DFT results

We ran MS2 on cubic HfO2 (at a pressure of 8 GPa) and found that its calculated band gap is 4.1 eV. As measured, HfO2 (phase not stated) has a band gap of 6.0 eV (gate dielectric).
When InBa2SbSe5 (Cmc2_1, No. 36) ((001) in-plane biaxial strain of +3%, no out-of-plane cell relaxation) is calculated with HSE06@PBE, the calculated band gap is 1.2 eV. Experimentally, unstrained InBa2SbSe5 (Cmc21) has a band gap of 1.92 eV (powder).
When Ga2MgO4 (R3m, No. 160) is calculated with PBE0@PBE, the calculated band gap is 5.0 eV.
When alpha-GeSe (Pnma, No. 62) is calculated with PBE0@PBE, the calculated band gap is 1.8 eV. Experimentally, it has a band gap of 1.1 eV (orthorhombic, indirect).
We ran PBE0@PBE on B2O3 (R-3c) (+3% biaxial strain in the (0001) plane) and found that its calculated band gap is 7.1 eV. In the lab, unstrained B2O3 (phase not stated) shows a band gap of 9.0 eV.
When CdI2-type MgI2 is calculated with hybrid DFT (HSE06), the calculated band gap is 4.5 eV.
We ran DFT (r2SCAN) on GaIn4As5 (Imm2, No. 44) (strained +0.75% in shear between [010] and [100]) (remark: doubtful: the gap is so narrow that the bands may be crossed or inverted) and found that its calculated band gap is 0.1 eV. In the lab, In0.8Ga0.2As (alloy, zinc blende, F-43m) shows a band gap of 0.51 eV (film, 300 K, photoluminescence).
We ran PBE0@PBE on double perovskite WMgSr2O6 (I4/m, No. 87) (ε_biax = -3.6% in the (001) plane) and found that its calculated band gap is 5.7 eV. Measurements on unstrained WMgSr2O6 (I4/m) find an optical gap of 3.6 eV (at room temperature, from the onset of optical absorption).
We ran HSE06@PBE on NbYO4 (P2/c, No. 13) (ε_biax = +0.75% in the (010) plane) and found that its calculated band gap is 5.4 eV. Measurements on unstrained NbYO4 (C2/c) find a band gap of 4.1 eV (powder, absorption edge and luminescence excitation).
When ZrTiSr2O6 (Fm-3m, No. 225) is calculated with DFT-PBEsol, the calculated band gap is 2.4 eV.
When Be3CdTe4 (Cm, No. 8) is calculated with PBE0@PBE, the calculated band gap is 3.1 eV.
We ran DFT-PBEsol on SiO2 (P6222) (+3% uniaxial strain along [1-100]) and found that its calculated band gap is 5.4 eV. As measured, unstrained SiO2 (amorphous, fused silica) has a band gap of 8.7 eV.